Simulation summary

Crystal  Symmetry  Theory  Remark  Result  observed
Ba$_{2}$SbTe$_{2}$F$_{3}$  Aem2, no. 39  HSE06 with spin-orbit coupling  -  spin splitting at the conduction edge in HSE06 157 meV; share of the conduction edge's spins on one axis in HSE06 100 %; overall share of the conduction edge's spins on one axis in HSE06 100 %  -
LiScF$_{4}$ (lithium scandium tetrafluoride)  I4/mcm, no. 140  DFT (r2SCAN)  -  energy of formation -3.87 eV per atom  -
Cd$_{5}$Au$_{3}$  I4/mcm, no. 140  r2SCAN, from the optical spectrum  -  plasma energy of the free electrons 5.27 eV  -
Sn$_{2}$Ba$_{2}$TeS$_{3}$  Pc, no. 7  DFT (r2SCAN)  -  volume 32.0 Å³ per atom  -
Al$_{2}$BeS$_{4}$  I$\bar{4}$2m, no. 121  DFT (r2SCAN)  -  electronic permittivity 4.66; lowest optical vibration at Γ 163 cm⁻¹; highest vibration at Γ, with the longitudinal shift 586 cm⁻¹; mean frequency of the polar vibrations 301 cm⁻¹  -
AuLiTe  Cmcm, no. 63  hybrid DFT (HSE06)  -  computed band gap 1.79 eV  -
Ba3Nb8O21  P63/mcm  DFT (r2SCAN)  the magnetic order is undecided  largest atomic moment 0.28 μB; magnetisation 0.07 T; size of the spin polarisation at Fermi level 26 %  -
HgCsSbSe$_{3}$  Cmc2$_{1}$, no. 36  r2SCAN+rVV10  -  computed least direct gap 1.47 eV  HgCsSbSe3 (Cmcm): band gap = 1.6 eV (powder, diffuse reflectance)
tetragonal scheelite bismuth vanadate  I4$_{1}$/a, no. 88  r2SCAN+rVV10  -  density 7.13 g/cm³; energy above competing phases -76 meV/atom; cohesive energy 5.32 eV/atom  BiVO4 (pucherite, Pbcn): density = 6.57 g/cm³ (calculated from X-ray cell)
CrLi$_{2}$O$_{3}$  Cmc2$_{1}$, no. 36  r2SCAN+U  -  net moment 0.33 μB per atom  -
Nb$_{2}$PbCCl$_{2}$  P$\bar{3}$m1, no. 164  r2SCAN+rVV10, for the best-conducting or the mean polarisation  -  energy of the lowest plasmon for the best-conducting or the mean polarisation 6.19 eV  -
TiGaLiS$_{4}$  I$\bar{4}$, no. 82  DFT (r2SCAN)  -  density 2.64 g/cm³; energy above competing phases 125 meV/atom; cohesive energy 4.19 eV/atom  -